Calculated properties

- C10GeSi8Sn [No. 6], +5.4% shear, axes [001] and [010]: GLLB-SC CBM effective mass 0.33 m_0
- AgInW2O8 [I-4]: PBEsol+U computed bandgap 0.7 eV; vs experimental value: AgInW2O8 (phase not stated): band gap = 3.12 eV
- CaO6PbTi2 [No. 38]: DFT (PBE) a-axis length 3.761 Å, lattice constant b 7.608 Å, c lattice constant 9.270 Å, ρ_calc 5.496 g/cc, mean nearest-neighbor separation 1.969 Å
- CdO3Zn2 [No. 44]: DFT (PBE) atomic volume 14 A^3/atom
- HfO8Zr3 [No. 115], +2.4% uniaxial deformation along [110]: GLLB-SC CBM effective mass 1.04 m_0
- B2CoHf [No. 119]: DFT (PBEsol) ρ_calc 10.53 g/cc, mean nearest-neighbor separation 2.002 Å, a-axis length 3.121 Å, c lattice constant 16.78 Å, ⟨d_NN⟩ (Hf site, 7-fold coordination) 2.499 Å
- La3YO6 [P3m1], +1% biaxial strain in the (0001) plane: PET-MAD-S 1.6 (machine-learned potential) strain energy 2.332 meV/atom, avg. in-plane stress (+ = tension) 2.362 GPa
- Al2LaLuO6 [No. 123]: DFT (PBE) E_f -3.2 eV per atom
- Mo2SeTe3 [No. 156]: DFT-LDA directionally averaged hole effective mass (harmonic mean) 1.906 m_0
- Ti4CN3 [R-3m]: DFT (PBEsol) mean density of states in a window of roughly ±0.2 eV centred on E_F 0.354 states/eV per atom
- Ni [No. 225]: DFT (PBEsol) atomic volume 10 A^3/atom; vs experimental value: volume = 10.94 Å³/atom (diffraction)
- AlInN2 [No. 187]: DFT-LDA E_f -0.6 eV per atom
- GeN8Si5 [No. 82], +1.6% biaxial strain parallel to (001): DFT (PBE) (remark: doubtful) strain energy 5.420 meV/atom
- CsF, 2D sheet, same cell size and shape as TlF: DFT (r2SCAN) mean nearest-neighbor separation 2.728 Å, height difference Δz between the highest and lowest atoms 3.663 Å, ⟨d_NN⟩ (Cs site, 5-fold coordination) 2.753 Å
- Ag2H4Pd [No. 139]: DFT (r2SCAN) mean density of states in a window of roughly ±0.2 eV centred on E_F 0.046 states/eV per atom
- Ba2O6SnTi [No. 123], input geometry: Pmm2, No. 25: DFT (PBE) ρ_calc 6.484 g/cc, mean nearest-neighbor separation 2.189 Å, a-axis length 5.784 Å, c lattice constant 4.112 Å, min. NN distance for Sn 2.056 Å